compound & symmetry & system & method & remark & result & experimental value \\
\hline
orthorhombic Ga$_2$AlP$_3$ (100) surface & Imm2 & 7.7-Å-thick slab & SCAN & - & electron affinity 4.24 eV & - \\
monoclinic ScInNb$_2$O$_8$ & P2 & neutral In interstitial, relative to the pure elements, supercell of 24 atoms & SevenNet-0 (machine-learned potential) & - & defect formation energy 3.99 eV & - \\
tetragonal InGa$_2$Sb$_3$ (100) surface & I$\bar{4}$m2 & 6.6-Å-thick slab & GGA-PBEsol & - & surface energy 0.53 J/m² & - \\
wurtzite GaP & P63mc & (11-20) surface, 5.8 Å film & PBE+D3 & - & theoretical smallest direct gap 1.526 eV & GaP (wurtzite, P63mc): band gap 2.13 eV (nanostructure, 4 K) \\
monoclinic Hf$_2$ZrS$_6$ & C2/m & freestanding sheet, 2-layer slab & vdW-DF-C09 & - & ionization potential 6.25 eV & - \\
B27-TiB (001) surface & - & 4.6-Å-thick slab & GGA-PBE & - & surface energy 3.00 J/m² & - \\
hexagonal ordered Ge$_{0.25}$Si$_{0.75}$ & P$\bar{6}$m2 & B atom occupying a Si lattice site (next to 1 Ge and 3 Si), substitution level 1/24 & PET-OMat-S (machine-learned potential) & - & substitution energy 0.79 eV & - \\
tetragonal Ba$_2$CaWO$_6$ & I4/m & - & GGA-PBEsol & - & energy of formation -2.90 eV per atom & - \\
tetragonal PdPt$_5$GeSi$_5$ & P4mm & neutral Pt monovacancy (site 5 of 5), relative to the pure elements, supercell of 48 atoms & PET-MAD-S 1.6 (machine-learned potential) & - & defect formation energy 1.74 eV & - \\
rhombohedral CaMgS$_2$ (10$\bar{1}$0) surface & R$\bar{3}$m & 4.5-Å-thick slab & GGA-PBE & - & mean distance to the nearest neighbour 2.571 Å; distance between the film's outermost nuclei 3.019 Å; shortest distance between two atoms 2.478 Å & - \\
tetragonal LuAsO$_4$ & I4$_1$/amd & - & GGA-PBE & - & energy of formation -2.20 eV per atom & - \\
cubic Ni$_4$MnAl$_3$ & Im$\bar{3}$m & - & GGA-PBEsol & not the ground state & bulk modulus 175 GPa & - \\
RbMnSb & P4/nmm & neutral Rb vacancy, under -1.5% of biaxial strain in the (001) plane (on the ordered crystal's own axes), 24-atom cell & GGA-PBEsol & - & mean outward shift of the defect site's first shell of neighbours -0.034 Å; largest shift of a host atom 0.143 Å & - \\
hexagonal GaBNP & P$\bar{6}$m2 & O atom occupying a N lattice site, substitution level 1/9 & PBE+D3(BJ) & - & lattice constant a 3.201 Å; lattice constant c 6.482 Å; mean distance from the doped site to its 3 nearest neighbours 1.915 Å; change in volume per atom -3.554 % & - \\
β-Ge$_3$N$_4$ & P6$_3$/m & - & PET-MAD-S 1.6 (machine-learned potential) & - & energy of formation -0.19 eV per atom & Ge3N4 (phase not stated): formation enthalpy -61.9 kJ/mol (298 K) \\
alpha-GeTe & R3m & - & GGA-PBEsol & - & lattice constant a 4.155 Å; lattice constant c 10.44 Å & a = 4.17, c = 10.66 Å (rhombohedral) \\
hexagonal CaCuP (11$\bar{2}$0) surface & P6$_3$/mmc & 8.1-Å-thick slab & GGA-PBE & - & mean distance to the nearest neighbour 2.463 Å; distance between the film's outermost nuclei 6.047 Å; shortest distance between two atoms 2.230 Å & - \\
cubic ordered Al$_{0.25}$In$_{0.75}$P & P$\bar{4}$3m & - & MACE-MPA-0 (machine-learned potential) & - & volume 25.0 Å³ per atom & - \\
trigonal ordered W$_{0.25}$Mo$_{0.75}$Se$_{1.5}$Te$_{0.5}$ & P3m1 & neutral W-on-Mo antisite (site 1 of 3), relative to the pure elements, supercell of 36 atoms & GGA-PBE & doubtful: it includes the strain energy of another functional's geometry & defect formation energy 0.59 eV & - \\
tetragonal ordered Hf$_{0.25}$Zr$_{0.75}$O$_2$ & P$\bar{4}$m2 & Nb atom occupying a Zr lattice site (site 2 of 2), substitution level 1/12 & GGA-PBE & - & net spin moment of the cell 1 μB & - \\
orthorhombic Hg$_3$SnS$_4$ & Cmmm & - & SevenNet-0 (machine-learned potential) & doubtful: it relaxed to a cell whose proportions differ from the given one's by over 8% & energy of formation -0.09 eV per atom & - \\
fcc Ca & Fm-3m & (110) surface, 11.7 Å film & MEAM (force field) & - & surface energy 0.47 J/m² & - \\
trigonal ordered In$_{0.5}$Ga$_{0.5}$S$_{0.5}$Se$_{0.5}$ & P$\bar{3}$m1 & - & PBE+D3(BJ) & - & lattice constant a 3.799 Å; lattice constant c 16.15 Å & - \\
monoclinic YSc$_2$In$_2$N$_5$ & C2/m & - & GGA-PBEsol & - & bulk modulus 185 GPa & - \\
monoclinic Cu$_3$Al$_2$ & C2/m & - & GGA-PBE & - & shortest distance between two atoms 2.571 Å & - \\
monoclinic ordered In$_{0.5}$Ga$_{0.5}$Sb & Cm & - & GGA-PBEsol & - & density of states within about 0.2 eV of the Fermi level 0.394 states/eV per atom & - \\
LiHg3 & P63/mmc & (0001) surface, 7.2 Å film & MACE-MPA-0 (machine-learned potential) & - & surface energy 0.32 J/m² & - \\
triclinic In$_2$AsO$_5$ & P$\bar{1}$ & - & GGA-PBE & - & theoretical band gap 1.60 eV & - \\
tetragonal ordered ThSi$_{0.5}$Ge$_{0.5}$O$_4$ & I$\bar{4}$m2 & - & LDA & - & mean electronic relative permittivity 3.864; long-wavelength refractive index (mean over directions) 1.966; birefringence (extraordinary less ordinary index) 0.068 & - \\
cubic PtPdSi & F$\bar{4}$3m & neutral Si interstitial, relative to the pure elements, supercell of 24 atoms & GGA-PBE & - & defect formation energy 1.77 eV & - \\
rutile RuO$_2$ & - & neutral O monovacancy, Ru-rich environment, 24 atoms per supercell & MACE-MPA-0 (machine-learned potential) & - & defect formation energy 1.67 eV & - \\
trigonal Ga$_2$NAs & P3m1 & - & PBEsol+D3(BJ) & - & density of states within about 0.4 eV of the Fermi level 0.103 states/eV per atom & - \\